First-principles data

## HfZrCTe (space group P-3m1)
r2SCAN meta-GGA results
calculated band gap: 0.00 eV

## V4GeSiN2 (space group P-6m2)
DFT-LDA results
calculated band gap: 0.00 eV

## NdRhSi3 (space group I4mm)
HSE06 hybrid DFT results
calculated band gap: 0.00 eV

## In2AlTeSe2 (space group Cm)
HSE06+D3 results
calculated band gap: 1.56 eV

## ZrFeSb(10-10) (space group P63mc), 11.2 Å slab
r²SCAN+rVV10 results
calculated band gap: 0.00 eV

## RbBaBr3(100) (space group Pmmn), 9.8 Å slab
HSE06 hybrid DFT results
calculated band gap: 4.93 eV

## YIrSi3 (space group I4mm)
HSE06 hybrid DFT results
calculated band gap: 0.00 eV

## VCr2Pt8 (space group Immm), (001) surface, 5.8 Å film
HSE06 hybrid DFT results
calculated band gap: 0.00 eV

## Ba2CaS3(001) (space group Immm), 13.0 Å slab
sX-LDA results
calculated band gap: 2.63 eV

## Hf3N4(11-20) (space group R-3m), 5.1 Å slab
HSE12 results
calculated band gap: 1.73 eV
experiment: bulk Hf3N4 (I-43d): band gap = 2.05 eV (soft X-ray absorption and emission spectroscopy)

## Cs3RbK2Sb2 (space group P3m1), (11-20) surface, 12.3 Å film
HSE06 hybrid DFT results
calculated band gap: 0.57 eV

## Cs2CuMnI2Cl4 (space group Fmmm)
M06-SX results
calculated band gap: 1.86 eV